| compound | space group | case | functional | remark | volume per atom [A^3/atom] | measured |
|---|---|---|---|---|---|---|
| NaH2I | P21/m | - | PET-MAD-S 1.6+D3(BJ) (machine-learned potential) | doubtful | 23.0 | - |
| AgCu | P4/mmm | - | EAM (force field) | - | 14.9 | - |
| rhombohedral BiAlO3 | R3c | - | r2SCAN+rVV10 | - | 11.0 | - |
| CsInBiH | P3m1 | +1% equibiaxial strain in (0001) | DFT (r2SCAN) | - | 34.0 | - |
| TaTiNb5Pd | Immm | +2.4% [100] uniaxial strain | PET-MAD-S 1.6 (machine-learned potential) | - | 17.5 | - |
| VPd3 | Pm-3m | -1% equibiaxial strain in (001) | MACE-MPA-0 (machine-learned potential) | - | 14.8 | unstrained VPd3 (I4/mmm): volume 14.34 Å³/atom (diffraction) |
| Ti3VC2P2 | P-6m2 | ordering with P-6m2 symmetry, 15% of pairs unlike | DFT (r2SCAN) | - | 12.2 | - |
| Cu2GeTe3 | Immm | - | SOGGA | - | 20.9 | - |
| Hf3Sn | Pm-3m | - | SCAN | - | 21.0 | - |
| TiTe3 | P4/mmm | - | MACE-MPA-0 (machine-learned potential) | - | 28.4 | - |
| La4PSbAs2 | Cmmm | -0.75% biaxial strain in the (001) plane | DFT (PBEsol) | - | 28.9 | - |
| TiOsFeAl | F-43m | +2.4% equibiaxial strain in (001) | DFT-LDA | - | 13.1 | - |